First-principles data

LDA gives Ba2FeF6 (I4/mmm) a magnetic moment of 0.4 μB/atom.
r2SCAN predicts that Ag5PdAl (P1) has a d_max from Pd to its first coordination shell of 3.028 Å.
r2SCAN predicts that LaFe2Sn (P63/mmc) has a magnetic moment of 1.1 μB/atom.
SOGGA11 gives WTiCSi (R3m, #160) (fixed ZrWCSi cell) a D(E) averaged from about 0.2 eV below to about 0.2 eV above EF of 0.582 states/eV per atom and an avg. Fermi velocity vF of 3.126 10⁵ m/s.
HSE06+D3(BJ) gives C₁₂H₁₂Br₂Cl₂AgN₂ (P1̄, #2) a formation enthalpy of -0.1 eV/atom.
As measured, InSb (F-43m) at ambient pressure has a volume of 34.12 Å³/atom (diffraction). PET-OMAD-S (machine-learned potential) gives the indium antimonide InSb (Cmcm, #63) (external pressure of 2 GPa) an atomic volume of 26 Å3/atom.
r2SCAN-L predicts that the vanadium molybdenum silicide V₄MoSi₃ (Cmmm, #65) (external pressure of 2 GPa) has a D(E) averaged from about 0.2 eV below to about 0.2 eV above EF of 0.781 states/eV per atom.
HSEsol predicts that LiF₂H (R3̄m, #166) (under biaxial strain of +4.5% in the (112̄0) plane) has a computed lowest direct bandgap of 10.14 eV.
GW (G0W0 from r2SCAN) gives ordered HgTe₀.₅S₀.₅ (P1, #1) (uniaxial strain ∥ [100]: +2.4%) a computed band gap of 1.4 eV.
HSE06 gives Li₄HF₃ (Pm3̄m, #221) (uniaxial strain ∥ [111]: -0.75%) (remark: doubtful: the differences between the cells may be largely numerical noise or rounding) an average electron effective mass of 1.21 m_0.
LDA predicts that BaSrGa4 (P2/m) (remark: doubtful: it includes the strain energy of another functional's geometry) has a formation enthalpy of -0.6 eV/atom.
PET-OMat-S (machine-learned potential) predicts that NiTeO (P4/nmm, #129) (remark: doubtful: it relaxed to a cell whose proportions differ from the given one's by over 8%) has a compression modulus of 57 GPa.
r2SCAN predicts that the Ta-Ir-Fe compound Ta₂Ir₅Fe (Amm2, #38) has a D(E) averaged from about 0.2 eV below to about 0.2 eV above EF of 0.554 states/eV per atom, a degree of spin polarisation around EF of -24.02 % and a largest local magnetic moment (spin contribution) of 2.550 μB.
PBEsol gives the hafnium zirconium chromium nitride Hf₂Zr₂CrN₅ (Immm, #71) (AFM, alternating (110) planes) a D(E) averaged from about 0.4 eV below to about 0.4 eV above EF of 0.445 states/eV per atom, a largest local magnetic moment (spin contribution) of 2.088 μB and a ΔE vs. ferromagnetic start of 228.7 meV per Cr atom.
vdW-DF-cx predicts that V2CoNi2Si4 (P3m1) has an atomic volume of 13 Å3/atom.
MACE-MPA-0 (machine-learned potential) predicts that SmAg2Zn (R-3m) (remark: doubtful: it relaxed to a cell whose proportions differ from the given one's by over 8%) has a Hill-averaged shear modulus GH of 22.09 GPa, a Hill Young's modulus EH of 59.83 GPa, a ΔE relative to C2/c of 22.59 meV/atom, a VRH Poisson's ratio of 0.354, a polycrystalline longitudinal sound velocity of 3.438 km/s and a speed of sound (shear waves, polycrystal) of 1.633 km/s.